Computed values

At the PBE+D3(BJ) level, VSnS₃Se (P3m1, #156) (-3.6% axial strain in the [1-100] direction) shows a cell volume per atom of 20.2 A^3/atom.

At the AM05 level, MgZn₄O₅ (Cm, #8) (+2% (100) biaxial strain) shows a harmonic mean of the directional hole effective masses of 0.573 m₀.

At the HSE06@PBE level, LaSi₂NbO₈ (I-4m2, #119) (+2.4% (100) biaxial strain) shows a calculated lowest direct band-gap energy E_dir of 4.137 eV.

In experiments on ZrCl4 (P2/c) at ambient pressure, the volume is 27.82 Å³/atom (diffraction). At the PBE+D2 level, ZrCl4 (P2/c) (at 3 GPa) shows a cell volume per atom of 24.2 A^3/atom.

According to GGA-PBEsol, Fe₆CoPt (P4/mmm, #123) has a density of states within about 0.2 eV of the Fermi energy of 0.636 states/eV per atom, a spin polarisation near the Fermi level of -38.57 %, a modulus of rigidity (Hill average) of 90.18 GPa, a VRH Young's modulus of 237.5 GPa, a single-crystal elastic constant C11 of 356.0 GPa and a single-crystal elastic constant C12 of 98.57 GPa.

At the PBE+U level, Co3AsO4F3 (R3) shows a cell volume per atom of 16.5 A^3/atom.

According to EAM (force field), Co2PtCuAl2 (P-4m2) (remark: doubtful: it relaxed to a cell whose proportions differ from the given one's by over 8%; without LO-TO splitting) has a highest optical phonon frequency at Γ of 366 cm-1.

At the GGA-PBE level, HfMoN₂ (P-3m1, #164) (-1.5% (0001) biaxial strain) shows a strain perpendicular to the (0001) plane of 0.764 %.

According to GGA-PBE, PdNi₃Si₂ (P-3m1, #164) (pressurized to 4.5 GPa) has a cell volume per atom of 11.7 A^3/atom.

According to GGA-PBEsol, RbRe₂O₆ (Fd-3m, #227) has a mass density of 6.845 g/cc, a mean nearest-neighbour distance of 2.063 angstrom, a unit-cell edge length a of 10.24 angstrom and a ⟨dNN⟩ (Re site, 6-fold coordination) of 1.921 angstrom.

According to GGA-PBEsol, NiAs-type NiBi (+1.6% (11-20) biaxial strain) has a density of states within about 0.2 eV of the Fermi energy of 0.637 states/eV per atom, a strain energy per atom of 4.024 meV per atom and a mean in-plane stress σ∥ (positive = tensile) of 2.171 GPa.

According to GGA-PBE, Mg3Zn3TeS2Se3 (P31m) has an electron band mass of 0.14 m₀.

According to GGA-PBE, Ir₃Co (Cmmm, #65) ((001) biaxial strain, ε∥ = +2.25%, ε⊥ = 0) has a density of states within about 0.4 eV of the Fermi energy of 1.230 states/eV per atom and a maximum local spin moment of 1.611 Bohr magnetons.

At the TPSS level, MnGeS₂ (C2/m, #12) (in the MnSnS₂ lattice) shows a net magnetic moment μ of 0.00 μB per atom.

At the GGA-PBE level, Ni3Ag3Al2 (Pmm2) (-2% biaxial strain in the (001) plane) shows a first-shell Ni bond distance (max.) of 2.915 angstrom and a strain perpendicular to the (001) plane of 2.490 %.

At the WC level, an atomically thin sheet of MoSSe (biaxial in-plane strain ε = +3%) shows a strain energy per atom of 23.97 meV per atom and a mean in-plane stress (σxx + σyy)/2 (negative in compression) of 4.190 N/m.

At the GGA-PBE level, CrVS₄ (Cmmm, #65) (in the CrMnS₄ lattice) shows a density of states within about 0.2 eV of the Fermi energy of 0.597 states/eV per atom, a spin polarisation near the Fermi level of 82.90 % and a maximum local spin moment of 2.346 Bohr magnetons.

At the r2SCAN meta-GGA level, Ta4WMo3N8 (C2/m) (+1.5% biaxial strain in the (010) plane) shows a density of states within about 0.4 eV of the Fermi energy of 0.408 states/eV per atom, a strain energy per atom of 9.889 meV per atom and a mean in-plane stress σ∥ (positive = tensile) of 9.870 GPa.

According to PBEsol+D3, Ca₂ZnO₂Cl₂ (I4/mmm, #139) has a harmonic mean of the directional hole effective masses of 0.696 m₀.

At the r2SCAN meta-GGA level, Co5Pd2SiGe3 (P-6m2) (at 6 GPa) shows a density of states within about 0.4 eV of the Fermi energy of 0.505 states/eV per atom, a spin polarisation near the Fermi level of -33.12 % and a maximum local spin moment of 1.744 Bohr magnetons.

At the r2SCAN meta-GGA level, Ru₂GeSi (Pmc2₁, #26) (in the Ni₂GeSi lattice) shows a density of states within about 0.2 eV of the Fermi energy of 0.659 states/eV per atom.

According to GGA-PBEsol, TiVO4 (I-4m2) (at 4 GPa) has a density of states within about 0.2 eV of the Fermi energy of 0.489 states/eV per atom, a spin polarisation near the Fermi level of 86.18 % and a maximum local spin moment of 0.673 Bohr magnetons.

At the CHGNet 0.3.0 (machine-learned potential) level, Fe2CoMn (R3m) (-1.5% biaxial strain in the (0001) plane) shows a cell volume per atom of 10.4 A^3/atom.

When Zr2CSn (P63/mmc) is measured, the density is 7.2 g/cm³ (theoretical density from lattice parameters) and a = 3.358 Å (powder). At the GGA-PBE level, Zr2CSn MAX phase (P63/mmc) shows a mass density of 7.152 g/cc, a mean nearest-neighbour distance of 2.515 angstrom, a unit-cell edge length a of 3.378 angstrom, a cell length c of 14.72 angstrom and a ⟨dNN⟩ (Zr site, 3-fold coordination) of 2.315 angstrom.